Computed values

[revPBE] CoSe (P63/mmc), on the lattice of TiSe: N(E) within ~0.2 eV of EF = 2.014 states/eV per atom, Fermi-surface average of vF = 1.501 10⁵ m/s, spin polarization near EF = -42.97 %, largest local spin magnetic moment μ_spin = 1.449 μB
[DFT (PBEsol)] trigonal Cs3Sb2Cl9 (P321): wavenumber of the lowest-lying optical phonon at the Brillouin zone centre (negative if imaginary) = 24.26 cm^-1, average high-frequency dielectric constant = 3.769, directionally averaged long-wavelength refractive index = 1.942, birefringence Δn (ne − no) = -0.022
[r2SCAN meta-GGA] ordered MoSe0.5Te1.5, free-standing 2D crystal, +1% uniaxial strain along a shortest lattice vector: computed bandgap = 1.20 eV
[DFT (PBEsol)] hexagonal Gd2O3 (P-3m1): largest local spin magnetic moment μ_spin = 6.778 μB, total energy with respect to the C2/m structure = 6.72 meV per atom
[r2SCAN meta-GGA] CeIr5 (P6/mmm), at 10 GPa: lattice constant a = 5.190 Å, c lattice constant = 4.298 Å, crystal density = 18.23 g cm⁻³, average nearest-neighbor distance = 2.670 Å, minimum first-shell distance around Ir = 2.595 Å, longest Ir–X distance (X = first-shell neighbor) = 2.620 Å; vs measured: CeIr5 (P6/mmm) at ambient pressure: a = 5.282, c = 4.328 Å (diffraction)
[DFT (PBEsol)] Ag5CuSn2 (Pmm2): volume per atom = 17.5 A^3/atom
[r2SCAN meta-GGA] YbMn2Sb2 (P-3m1) (remark: doubtful: it includes the strain energy of another functional's geometry): E_f = -0.64 eV atom⁻¹
[MACE-MPA-0 (machine-learned potential)] GdHgTl (P63/mmc): C44 = 22.80 GPa, Poisson's ratio (Hill) = 0.303, polycrystalline longitudinal elastic wave velocity vl = 2.527 km/s, transverse sound velocity vt of the polycrystalline aggregate = 1.343 km/s, θD^el = 150.4 K
[DFT (PBEsol)] Ti2MoPt (Fm-3m): volume per atom = 15.0 A^3/atom
[SevenNet-0 (machine-learned potential)] GaTaCSn (P3m1), at 1.5 GPa: volume per atom = 17.6 A^3/atom
[PET-OMat-S (machine-learned potential)] RuCo2NiSi8 (Pmmm), +0.75% biaxial strain in the (001) plane: volume per atom = 13.7 A^3/atom
[PBE+D3(BJ)] NaLaS2 (I41/amd), started as Fdd2 (remark: doubtful: it includes the strain energy of another functional's geometry): total energy with respect to the I41/amd structure = 0.09 meV per atom
[DFT (PBEsol)] ordered SnS0.75Se0.25, free-standing 2D crystal, +1.5% biaxial strain in its plane (remark: doubtful): CBM depth below vacuum = 3.44 eV
[DFT (PBEsol)] full-Heusler MnNi2Sb: net spin moment = 0.96 μB per atom; vs measured: saturation moment per atom 0.805 μB (low-temperature magnetization)
[Stillinger-Weber (force field)] Cd6SSe5 (P3m1), +2.25% shear strain between [0001] and [11-20]: strain-induced change in total energy = 1.301 meV per atom, τ = 0.680 GPa
[DFT-LDA] CoSi (P63/mmc), started as NiAs type: E_f = -0.40 eV atom⁻¹; vs measured: CoSi (P213): formation enthalpy -100 kJ/mol (298 K)
[DFT (PBEsol)] NbAs (I41md): lattice constant a = 3.438 Å, c lattice constant = 11.59 Å, crystal density = 8.133 g cm⁻³, average nearest-neighbor distance = 2.602 Å, minimum first-shell distance around As = 2.602 Å, longest As–X distance (X = first-shell neighbor) = 2.608 Å; vs measured: a = 3.452, c = 11.673 Å (tetragonal NbAs-type, 300 K, powder XRD), density 7.93 g/cm³ (tetragonal)
[r2SCAN+SOC] KCdSb (P4/nmm): volume per atom = 32.2 A^3/atom
[DFT (PBE)] MnCo4Ni3 (P-4m2): E_f = 0.01 eV atom⁻¹
[HSEsol] ordered In0.25Ga0.25Sc0.5N (P-42m), on the lattice of InGaAl2N4: computed smallest valence-to-conduction band gap at the same k-point = 3.750 eV
[r2SCANh] ordered In0.5Ga0.5As (P3m1): computed smallest valence-to-conduction band gap at the same k-point = 0.535 eV; vs measured: In0.5Ga0.5As (alloy, F-43m): band gap 0.72 eV (polycrystal, 300 K, direct, n = 5e16 to 2.5e18 cm-3, photoconductivity)
[DFT (PBEsol)] Ru3NiPt2Al6 (Cmmm): volume per atom = 13.3 A^3/atom
[DFT (PBE)] AlCl3, free-standing 2D crystal: lattice constant a = 6.030 Å, average nearest-neighbor distance = 2.346 Å, distance between the outermost atomic planes = 2.678 Å, minimum first-shell distance around Cl = 2.346 Å, longest Cl–X distance (X = first-shell neighbor) = 2.346 Å
[DFT (PBEsol)] MgGaAlSe4 (I-4), at 1 GPa: electron effective mass = 0.20 mₑ